First-principles data

| Compound | Space group | Theory | Cell volume per atom [Å³ per atom] | measured |
|---|---|---|---|---|
| NiCu5O8 | R-3m | GGA-PBEsol | 9.8 | - |
| ordered Hf0.25Zr0.25Ti0.5O2 | Cm | GGA-PBEsol | 12.7 | - |
| ordered NiPt3Ge0.5Si1.5 | Pm | GGA-PBE | 14.6 | - |
| thallium lead iodide | Cmcm | GGA-PBEsol | 39.7 | volume 40.81 Å³/atom (diffraction) |